{"formula": "NbS", "sg": "P4/nmm", "observed": "NbS (P-6m2): volume = 15.55 Å³/atom (diffraction)", "xc": "LAK", "remark": "doubtful: it relaxed to a cell whose proportions differ from the given one's by over 8%", "volume per atom [A^3/atom]": 18}
{"formula": "Ga1 Ge1 Ta2", "sg": "P6_3/mmc", "xc": "PET-OMat-S (machine-learned potential)", "formation energy from the elements [eV/atom]": 0.1}